First-principles data

r2SCAN run on MgPt2Ni (space group P4/mmm), spins alternating (001) planes (remark: doubtful) finished: volume = 14.1 Å³ per atom
BLYP run on rock-salt InP (space group Fm-3m) finished: volume = 23.6 Å³ per atom; vs measured: InP (F-43m): volume 25.03 Å³/atom (diffraction)
PBEsol run on Au-Ag compound AuAg (space group P2_1/m, monoclinic) finished: volume = 16.8 Å³ per atom
HSE06+D3(BJ) run on C7H8Se (space group P21), at 1 GPa finished: volume = 9.7 Å³ per atom